HSE06 gives a neutral Nb vacancy (4-fold site) in Nb5Ga2Sb (space group I4/mcm) (32-atom cell, from the pure elements) (remark: doubtful: it includes the strain energy of another functional's geometry) an E<sub>f</sub> of 3.3 eV.

SevenNet-0+D3(BJ) (machine-learned potential) gives cadmium telluride (space group Pnma, No. 62) (remark: doubtful: it relaxed to a cell whose proportions differ from the given one's by over 8%) a volume of 32 Å³ per atom. Measurements on CdTe (F-43m) find a volume of 34.01 Å³/atom (diffraction).